* Cu2CdI4 (I-42m): GFN1-xTB (tight binding) elastic constant C13 13.91 GPa, elastic constant C33 28.97 GPa, elastic constant C44 13.18 GPa, Poisson's ratio (Hill average) 0.265, longitudinal speed of sound in a polycrystal 2.536 km/s, transverse speed of sound in a polycrystal 1.435 km/s
* MoW2Ta (Pm): optB86b-vdW volume 16.2 Å³/atom
* V2HfS4Se2 (P-3m1): rVV10 magnetic moment 0.23 μB/atom
* Al4CuTi (P4/mmm): MGGAC density of states within about 0.2 eV of the Fermi level 0.538 states/eV per atom
* Cu2MgSiS4 (I-42m), (001) biaxial strain, ε_∥ = +2.25%, ε_⊥ = 0: DFT-PBEsol calculated smallest direct gap 1.405 eV [observed: unstrained Cu2MgSiS4 (Pmn21): optical gap 3.2 eV (at an unstated temperature, by diffuse reflectance)]
* CuAgB2S4 (I-4), +2.4% biaxial strain in the (100) plane: hybrid DFT (HSE06) (remark: without LO-TO splitting) highest zone-center phonon 663 cm-1
* In2Ga3NAs4 (R3m), +3% biaxial strain in the (0001) plane, other dimensions held: PET-OMat-S (machine-learned potential) lowest optical phonon at the zone centre (negative if imaginary) 35.01 cm⁻¹
* AuMg2N (R3m): DFT-PBEsol elastic constant C13 66.93 GPa, elastic constant C33 142.7 GPa, elastic constant C44 32.66 GPa, Poisson's ratio (Hill average) 0.322, longitudinal speed of sound in a polycrystal 4.437 km/s, transverse speed of sound in a polycrystal 2.273 km/s
* Ga2Al2PSb3 (Amm2): hybrid DFT (HSE06) (remark: doubtful: the gap is so narrow that the bands may be inverted) hole mass (harmonic mean over directions) 0.160 m_e
* IrCoNi2Si2 (P4mm), on the lattice of IrPdNi2Si2: SevenNet-l3i5 (machine-learned potential) (remark: without LO-TO splitting) highest zone-center phonon 452 cm-1
* Y2TeH4 (R-3m): hybrid DFT (HSE06) volume 13.7 Å³/atom
* AlGa4As2Sb3 (Imm2): hybrid DFT (HSE06) formation energy -0.33 eV/atom